## LiZn3 (P63/mmc), neutral Zn vacancy, 24-atom cell
r2SCAN results
average outward movement of the atoms coordinating the defect site: -0.013 Å
maximum change in position of a host atom: 0.135 Å

## Ni1 Pd1 Si2(001) surface (P2<sub>1</sub>/m), film thickness 17.5 Å
PBE results
work function: 4.58 eV

## Ge2 Si3 (Cm), point defect P<sub>Si</sub> (next to 1 Ge and 3 Si), on 1 of 18 sublattice sites
PBEsol results
substitution energy E<sub>sub</sub>: 0.37 eV

## rhombohedral LaCoO<sub>3</sub>(11-20) surface, film thickness 5.4 Å
r2SCAN results
ionization potential: 4.91 eV

## N1 Ti1 (Immm), at a (110) biaxial strain of +1%
PBEsol results
cell parameter a: 2.955 Å
cell length b: 3.002 Å
c: 4.246 Å

## simple cubic Ge (Pm-3m), (001) surface, 13.5 Å film
LDA results
work function: 4.62 eV
measured: Ge (diamond, Fd-3m): work function 4.7 eV ((001) face, UPS)

## WMoC (P21212), P substituting for C (next to 2 Mo and 4 W), 25% P
r²SCAN+SOC results
remark: doubtful: the average over energy may be far from the value at the Fermi level itself, and can even change the other way
mean density of states in a window of roughly ±0.4 eV centred on E<sub>F</sub>: 0.536 states/eV per atom

## β-SiC, point defect B<sub>Si</sub>, on 1 of 27 sublattice sites
SevenNet-l3i5 (machine-learned potential) results
substitution energy E<sub>sub</sub>: 1.46 eV

## S4 Sn1 Zr1 (P2/m), 2D slab, thickness 1 layer
PET-OMat-S+D3(BJ) (machine-learned potential) results
formation energy from the elements: -0.96 eV atom⁻¹

## Ge1 O2, thin (001)-oriented layer, about 7 Å thick, with hafnium in place of the outermost germanium
HSE06@PBE results
theoretical VBM–CBM gap: 3.02 eV

## epsilon-InSe (P-6m2), point defect Bi<sub>Se</sub> (site 2 of 2), on 1 of 16 sublattice sites
rVV10 results
theoretical electronic gap between occupied and empty levels: 0.000 eV

## Co, thin (0001)-oriented layer, about 10 Å thick, with palladium in place of the outermost cobalt
PBE results
mean density of states in a window of roughly ±0.2 eV centred on E<sub>F</sub>: 1.070 states/eV per atom
spin polarisation of the electronic states near the Fermi level: -66.19 %
highest spin magnetic moment among all atomic sites: 1.753 Bohr magnetons